First-principles data

| Formula | Space group | System | Method | Remark | Result | measured |
|---|---|---|---|---|---|---|
| hexagonal molybdenum phosphide | - | (202̄1) slab | r²SCAN | - | surface energy 2.3 J/m2 | - |
| tetragonal germanium disulfide | I4̄2d, no. 122 | (112) slab | r2SCAN+rVV10 | - | surface energy 0.6 J/m2 | - |
| Bi in +2% strained Si(001) in the presence of Br (Δμ = −0.45 eV) | - | - | Our DFT code (LDA) | - | surface energy 0.684 J/m²; clearing potential -1.13 eV; mean surface stress 0.310 N/m; distance to a phase boundary 0.68 eV; segregation energy -1.52 eV | - |
| silver rhodium chloride (Ag₃RhCl₆) | R3̄, no. 148 | - | HSE | - | calculated least direct gap 2.72 eV | - |
| TaFeP | Pnma | - | r²SCAN | - | density 11.92 g/cm³; energy above competing phases -47 meV/atom; cohesive energy 6.07 eV/atom; states at Fermi level 0.23 per eV per atom | - |
| CdSb₂O₄ | C2/m, no. 12 | - | r2SCAN+D4 | - | electron mass in the lightest direction 0.62 mₑ; electron mass in the heaviest direction 1.24 mₑ; density-of-states mass of the electrons 1.45 mₑ; electrons' distance to the next band at their edge 0.90 eV; electrons' least distance to the next band, among the states near their edge 0.26 eV; distance from the electrons' edge to the other spin's 0.00 eV | - |
| BaSn₃ intermetallic | Pm3̄m, no. 221 | - | GGA-PBE | - | net moment 0.0 μB/atom | - |
| ZnTe grown at 1000 °C (anion share 0.98) with Li at a doping level of 10^17.33 cm⁻³ | - | - | VASP (PBEsol with hybrid band edges) | - | log10 of the holes per cm³ 17.92; acceptor level 0.0447 eV; log10 of the solubility per cm³ 21.08; supersaturation -0.929 eV | - |
| rock-salt YN | Fm-3m | - | r2SCAN+rVV10 | - | energy of formation -2.0 eV/atom | formation enthalpy -71.5 kcal/mol (fcc, 298 K) |
| MgCuAl2 | Cmcm | - | r²SCAN | - | energy of formation -0.2 eV/atom | formation enthalpy -63.22 kJ/mol |
| lautite (CuAsS) | Pnma | - | r2SCAN+rVV10 | - | density 4.96 g/cm³; energy above competing phases -10 meV/atom; cohesive energy 3.66 eV/atom | CuAsS (lautite, Pna21): density 4.9 g/cm³ |
| barium thorium nitride (BaTh₂N₃) | P3̄m1, no. 164 | - | GGA-PBE | - | energy of formation -1.3 eV/atom | - |
| cesium platinum telluride (Cs₆PtTe) | Amm2, no. 38 | - | rev-vdW-DF2 | - | density 3.83 g/cm³; energy above competing phases 62 meV/atom; states at Fermi level 0.37 per eV per atom | - |
| cesium thorium nickel germanide (CsThNi₄Ge₄) | P4/mmm, no. 123 | - | r2SCAN+rVV10 | - | energy of formation -0.4 eV/atom | - |
| Pb₂OF₂ | P4₂/nmc, no. 137 | - | r²SCAN | - | density 8.08 g/cm³; energy above competing phases -12 meV/atom; cohesive energy 4.09 eV/atom | density 8.16 g/cm³ (single crystal, measured density) |
| lanthanum magnesium silicide (LaMgSi) | P4/nmm, no. 129 | - | r²SCAN | - | density 4.35 g/cm³; energy above competing phases 22 meV/atom; cohesive energy 4.02 eV/atom; states at Fermi level 0.29 per eV per atom | - |
| platinum gallium germanide (Pt₂Ga₂Ge) | P6₃/mmc, no. 194 | - | r²SCAN | - | net moment 0.0 μB/atom | - |
| Cs₂YbI₂F₂ | I4/mmm, no. 139 | (001) slab | r2SCAN+rVV10 | - | surface energy 0.1 J/m2 | - |
| GaAs grown at 480 °C (anion share 0.7) with Be at a doping level of 10^19.3 cm⁻³ | - | - | Our DFT code (r2SCAN) | an upper limit | log10 of the compensating charge per cm³ 12 | - |
| Li₂CaCu₃ intermetallic | P6/mmm, no. 191 | - | r²SCAN | - | density 4.25 g/cm³; energy above competing phases 83 meV/atom; cohesive energy 2.81 eV/atom; states at Fermi level 0.45 per eV per atom | - |
| GaInSb₂ structure under an imposed strain of +1.1% | - | - | HSE with spin-orbit coupling, exact exchange interpolated by composition | - | height of the lowest X or L valley 0.374 eV | - |
| actinium nickel germanide (AcNiGe₂) | Cmcm, no. 63 | (110) slab, NSP calculation | r²SCAN | - | work function 2.7 eV | - |
| RbTa(BO₃)₂ | R3̄m, no. 166 | - | r²SCAN | - | net moment 0.0 μB/atom | - |
| vacancy-ordered double perovskite Cs2TeBr6 | Fm-3m | - | HSE | - | calculated least direct gap 2.77 eV | - |